Calculated properties

optPBE-vdW run on Pt4NbW3 in I4/mmm finished: atomic volume = 16 Å3/atom
DFT-r2SCAN run on trigonal SrPtWO6 in P312 finished: atomic volume = 14 Å3/atom
PET-OMAD-S (machine-learned potential) run on rhombohedral Cd5ZnSSe5 in R3 finished: atomic volume = 27 Å3/atom
r2SCAN+rVV10 run on tetragonal PtMn in P4/mmm, ε_[001] = -1.6%, uniaxial finished: atomic volume = 15 Å3/atom [experiment: unstrained PtMn (P4/mmm): volume = 14.66 Å³/atom (diffraction)]
DFT-r2SCAN run on tetragonal SrAu2O2 in I41/amd finished: atomic volume = 18 Å3/atom
SevenNet-l3i5 (machine-learned potential) run on tetragonal Ru2CuAl3 in P4/mmm finished: atomic volume = 14 Å3/atom
DFT-r2SCAN run on trigonal RbKZn2P2 in P-3m1 finished: atomic volume = 25 Å3/atom
DFT (LDA) run on alpha-boron, +1.2% (0001) biaxial strain finished: atomic volume = 7 Å3/atom [experiment: unstrained B (R-3m): volume = 7.32 Å³/atom (diffraction)]
rVV10 run on rhombohedral H3OCl in R3m (remark: doubtful: two programs disagree under rVV10) finished: atomic volume = 11 Å3/atom
DFT-HSE06 run on Mg3BeSTe3 in R3m finished: atomic volume = 28 Å3/atom
DFT-r2SCAN run on orthorhombic HfZrTi2Nb2N6 in Amm2 finished: atomic volume = 11 Å3/atom
DFT-PBEsol run on tetragonal Ca2IrAgC in P4/mmm finished: atomic volume = 20 Å3/atom
HISS run on CsKPdI2Cl2 in P2/m finished: atomic volume = 38 Å3/atom
PET-OMat-S (machine-learned potential) run on tetragonal V8Au in I4/mmm, -2% (001) biaxial strain finished: atomic volume = 14 Å3/atom
DFT-PBEsol run on rhombohedral Cd4MgSeTe4 in R3m finished: atomic volume = 33 Å3/atom
DFT-r2SCAN run on AlCoF6 in R-3 finished: atomic volume = 11 Å3/atom